DFT results

ordered Mg$_{0.4}$Zn$_{0.6}$O [Imm2, no. 44], +3.6% (010) biaxial strain
functional: HSE06@PBE
calculated band gap: 3.03 eV
measured: Mg0.4Zn0.6O (alloy, wurtzite, P63mc): optical gap 4.35 eV (film, 298 K, direct-gap plot, excitonic edge, barrier layer, optical transmittance)

fcc Ni
functional: PBE
elastic constant C12: 158.7 GPa
elastic constant C44: 129.9 GPa
largest spin moment on one atom: 0.627 μB
Poisson's ratio (Hill average): 0.295
longitudinal speed of sound in a polycrystal: 5.997 km/s
transverse speed of sound in a polycrystal: 3.236 km/s
measured: C12 150 GPa (fcc, single crystal), C44 124.2 GPa (fcc), ordered moment 0.6 μB (fcc, for Ni, 0 K, neutron diffraction), Poisson's ratio 0.31 (293 K), longitudinal speed of sound 5.63 km/s (from measured elastic properties), transverse speed of sound 3 km/s (isotropic)

PdCoOTe [R3m]
functional: PBEsol+U
magnetic moment: 0.67 μB/atom

ScPb$_2$NbO$_6$ [Amm2, no. 38], -2% (001) biaxial strain
functional: PBE0
calculated smallest direct gap: 4.499 eV
measured: unstrained ScPb2NbO6 (alloy, Pm-3m): band gap 3.2 eV (optical absorption edge)

Na2NbBiO6 [R-3]
functional: MACE-MPA-0 (machine-learned potential)
volume: 13.1 Å³/atom

SnGeSiN$_4$ [Cm, no. 8]
functional: PET-OMAD-S (machine-learned potential)
volume: 10.4 Å³/atom

ordered Ga$_{0.75}$Al$_{0.25}$N [P-43m, no. 215], +3% (110) biaxial strain
functional: PET-OMat-S (machine-learned potential)
volume: 12.0 Å³/atom

Ga$_4$N$_3$Sb [P3m1, no. 156], P = 2 GPa
functional: LAK
density of states within about 0.2 eV of the Fermi level: 0.130 states/eV per atom

AlMoCo4 [F-43m]
functional: PBEsol
volume: 11.5 Å³/atom

Zr$_3$Nb$_2$Al$_3$ [P6$_3$/mcm, no. 193]
functional: PBE
remark: doubtful: it includes the strain energy of another functional's geometry
formation energy: -0.37 eV/atom

Mn$_2$PbSb$_3$O$_8$ [Ama2, no. 40]
functional: PBE+U
formation energy: -1.82 eV/atom

Ba$_2$HfZrO$_6$ [P4/mmm, no. 123], -0.5% [110] uniaxial strain
functional: SevenNet-0 (machine-learned potential)
volume: 15.1 Å³/atom

ordered GaP$_{0.5}$As$_{0.5}$ [Cm, no. 8], -1.6% [001] uniaxial strain
functional: GW (G0W0@PBEsol)
calculated band gap: 1.55 eV
measured: unstrained GaP0.5As0.5 (alloy, F-43m): band gap 2.0 eV (300 K)

V4Zn5 [I4/mmm], -0.8% biaxial strain in the (001) plane
functional: LDA
volume: 12.7 Å³/atom
measured: unstrained V4Zn5 (I4/mmm): volume 14.22 Å³/atom (diffraction)

PbNiCl$_4$ [C2/m, no. 12]
functional: rev-vdW-DF2
magnetic moment: 0.33 μB/atom

BaLaFe2O6 [Fm-3m]
functional: PBE
magnetic moment: 0.65 μB/atom

ScAlSi$_2$O$_7$ [C2, no. 5], -1.5% (100) biaxial strain
functional: GLLB-SC
electron effective mass: 0.79 m_e

Pb3HfZr2O9 [P3m1], +3% biaxial strain in the (0001) plane, other dimensions held
functional: SevenNet-l3i5 (machine-learned potential)
energy relative to the unstrained cell: 23.49 meV/atom
mean in-plane stress, positive in tension: 7.779 GPa

AuVF$_4$ [Pmmn, no. 59]
functional: r2SCAN
magnetic moment: 0.00 μB/atom

rock-salt InSb [Fm-3m, no. 225], +1.5% (001) biaxial strain
functional: LDA
volume: 27.0 Å³/atom
measured: unstrained InSb (F-43m): volume 33.85 Å³/atom (diffraction)

6H-ZnS [P6$_3$mc, no. 186], P63mc (form 2) before relaxation
functional: PBE
bulk modulus: 71 GPa
measured: ZnS (phase not stated): bulk modulus 76.3 GPa

KYF$_4$ [R-3m, no. 166]
functional: PBE
electron effective mass: 0.56 m_e

InGa$_2$P$_3$ [I-4m2, no. 119], +2.25% (110) biaxial strain
functional: PBEsol
strain normal to the (110) plane: -2.247 %

Sr2TiZrO6 [I4/m]
functional: PBEsol
formation energy: -3.34 eV/atom